r²SCAN run on Gd3YO6 (R-3) finished: net magnetization = 0.00 Bohr magnetons per atom
HSE run on Mg2NbN3 (C2/c) finished: net magnetization = 0.00 Bohr magnetons per atom
r²SCAN run on Ba16GdO40Sc15 (P1), (010) surface finished: surface formation energy = 0.84 J/m^2
r²SCAN+rVV10 run on As4Ba4O3Zn5 (I-4m2) finished: bulk modulus B = 65 GPa
r²SCAN run on copper(II) selenide (F-43m) finished: calculated E_gap = 0.00 eV
r²SCAN run on AsFe2NiTe2 (P6_3/mmc) finished: ρ = 7.59 g/cm³, energy above the lowest-energy combination of other phases = 181 meV atom⁻¹, cohesive energy per atom = 3.57 eV atom⁻¹, electronic DOS g(E_F) = 0.61 per eV per atom
r²SCAN run on B2N2Zr3 (P6_3/mmc) finished: net magnetization = 0.00 Bohr magnetons per atom
r²SCAN run on barium metatantalate (Fm-3m) finished: ρ = 7.79 g/cm³, energy above the lowest-energy combination of other phases = 76 meV atom⁻¹, cohesive energy per atom = 7.10 eV atom⁻¹; vs expt.: BaTa2O6 (hexagonal, P6/mmm): density = 7.65 g/cm³ (experimental density)
the study of a defect (r²SCAN, against HSE06's band edges, with one trapped carrier's self-interaction removed) run on calcium metaniobate (P2_1/c), H in an interstitial position (H(i)) finished: defect formation energy at mid-gap under the most favorable growth conditions = -0.24 eV
r²SCAN run on NiTi3 (Pm-3n) (remark: the magnetic order is undecided) finished: highest magnetic moment on any atom = 0.37 Bohr magnetons, magnetization = 0.00 T, magnitude of the spin polarisation P at the Fermi energy = 0.00 %, FM stabilisation energy against the most favourable competing order = -2 meV per magnetic atom
r²SCAN run on AlN3Ti4 MAX phase finished: shear modulus = 164 GPa, modulus of elasticity = 391 GPa; vs expt.: shear modulus = 127 GPa (polycrystal, less than 1 vol% TiN), Young's modulus = 310 GPa (polycrystal, less than 1 vol% TiN)
r²SCAN run on N18O6Rb2Zr21 (P-62m) finished: shear modulus = 96 GPa, modulus of elasticity = 243 GPa
r²SCAN+rVV10 run on Ag2CdSiTe2Se2 (C2) finished: shear modulus = 14 GPa, modulus of elasticity = 37 GPa
r²SCAN run on CCo2Ta4 (Fd-3m) finished: highest magnetic moment on any atom = 1.39 Bohr magnetons, magnetization = 0.39 T, magnitude of the spin polarisation P at the Fermi energy = 16 %, FM stabilisation energy against the most favourable competing order = 28 meV per magnetic atom
r²SCAN run on NaBiS2 (Fd-3m) finished: net magnetization = 0.00 Bohr magnetons per atom
r²SCAN+rVV10 run on Mg3CdTe4 (P-43m) finished: ρ = 4.29 g/cm³, energy above the lowest-energy combination of other phases = 2 meV atom⁻¹, cohesive energy per atom = 2.98 eV atom⁻¹
r²SCAN run on As4Si2Zr3 (P4/nmm) finished: net magnetization = 0.00 Bohr magnetons per atom
r²SCANh run on tribarium tungstate (Fm-3m) finished: formation energy from the elements = -2.82 eV atom⁻¹
DD-r²SCANH with spin-orbit coupling run on MoO7Te2 (Pmn2_1) finished: calculated E_gap = 4.56 eV
r²SCAN run on orthorhombic PdSn finished: bulk modulus B = 108 GPa
HSE run on CrO3Pm (Pnma) (remark: 4f levels left out) finished: calculated E_gap = 4.41 eV
r²SCAN+rVV10 run on Be3Se2Te (Cc) finished: shear modulus = 51 GPa, modulus of elasticity = 125 GPa
r²SCAN+U run on copper aluminate (I4_1/amd), (110) surface finished: surface formation energy = 1.53 J/m^2
HSE run on Be4B6O13 (P3) finished: cell volume per atom = 8.1 Å³/atom
r²SCAN run on orthorhombic calcium titanate (Pnma), (100) surface finished: surface formation energy = 1.15 J/m^2
GGA-PBEsol run on CaN4 (I4_1/amd) finished: cell volume per atom = 15.7 Å³/atom
r²SCAN run on AlC2NSi2 (P3m1) finished: cell volume per atom = 10.4 Å³/atom
r²SCAN run on Al4Cu3O12Tl (Im-3), (301) surface (remark: may be polar) finished: surface formation energy = 1.72 J/m^2
HSE06+D3 run on magnesium telluride (Cmcm) finished: calculated E_gap = 2.94 eV; vs expt.: MgTe (phase not stated): band gap = 3.49 eV
r²SCAN run on Cu3Sn (P63/mmc) finished: formation energy from the elements = 0.03 eV atom⁻¹; vs expt.: Cu3Sn (orthorhombic Cu3Ti type, Pmmn): formation enthalpy = -32.8 kJ/mol, or -0.085 eV/atom
r²SCAN+rVV10 run on In5Ni3Rb3 (P-6m2) finished: bulk modulus B = 13 GPa
HSE run on calcium thioaluminate (I422) finished: calculated E_gap = 4.62 eV; vs expt.: CaAl2S4 (Fddd): band gap = 4.63 eV (single crystal, 300 K, optical energy gap)